| Formula | Symmetry | Theory | Volume at 300 K with vibrations by PBEsol [Å³ per atom] | measured |
|---|---|---|---|---|
| Al4CO4 | Cc | PBEsol, at 300 K with vibrations | 12.03 | Al4CO4 (Cmc21): volume 12.46 Å³/atom (diffraction) |
| CsPbBr2Cl | Pnma | PBEsol, at 300 K with vibrations | 38.44 | - |
| CuTbO₂ | R3̄m, No. 166 | PBEsol, at 300 K with vibrations | 15.41 | - |
| LaWO3N | Ima2 | PBEsol, at 300 K with vibrations | 16.24 | - |
| RhLiGe | P4/nmm, No. 129 | PBEsol, at 300 K with vibrations | 16.59 | - |
| Pd₄Ca₂GeAs | Pmn2₁, No. 31 | PBEsol, at 300 K with vibrations | 18.26 | - |
| Lu2ZnZrO6 | Cmc21 | PBEsol, at 300 K with vibrations | 12.02 | - |
| SrSO₄ (strontium sulfate) | P6₂22, No. 180 | PBEsol, at 300 K with vibrations | 16.81 | SrSO4 (Pnma): volume 12.83 Å³/atom (diffraction) |